formula & space group & functional & bulk modulus K [GPa] & measured \\
\hline
V2PtC (vanadium platinum carbide) & R-3m, rhombohedral & r2SCAN meta-GGA & 257 & - \\
Cr6AlSi (chromium aluminum silicide) & Pm-3, cubic & r2SCAN meta-GGA & 84 & - \\
DyZn2 intermetallic & Imma, orthorhombic & r2SCAN meta-GGA & 74 & - \\
LaAu5Ga2Sn intermetallic & P4/mmm, tetragonal & r2SCAN meta-GGA & 99 & - \\
Mg5Sb (magnesium antimonide) & Cmmm, orthorhombic & r2SCAN meta-GGA & 44 & - \\
NiIn(BO3)2 & P-1 & r2SCAN+U & 163 & - \\
calcium hydroxide & C2/c, monoclinic & r2SCAN meta-GGA & 56 & Ca(OH)2 (P-3m1): bulk modulus 31.6 GPa (single crystal, Brillouin scattering) \\
Zr4IrCu & I422 & r2SCAN meta-GGA & 132 & - \\
Fe2NbS3 (iron niobium sulfide) & P21/m, monoclinic & r2SCAN+rVV10 & 36 & - \\
Ba2CrO4 & P21/c & r2SCAN+U & 66 & - \\
MoSCl & F-43m, cubic & r2SCAN meta-GGA & 65 & - \\
Mg6Sn2Ge (magnesium tin germanide) & P-3m1, trigonal & r2SCAN meta-GGA & 49 & - \\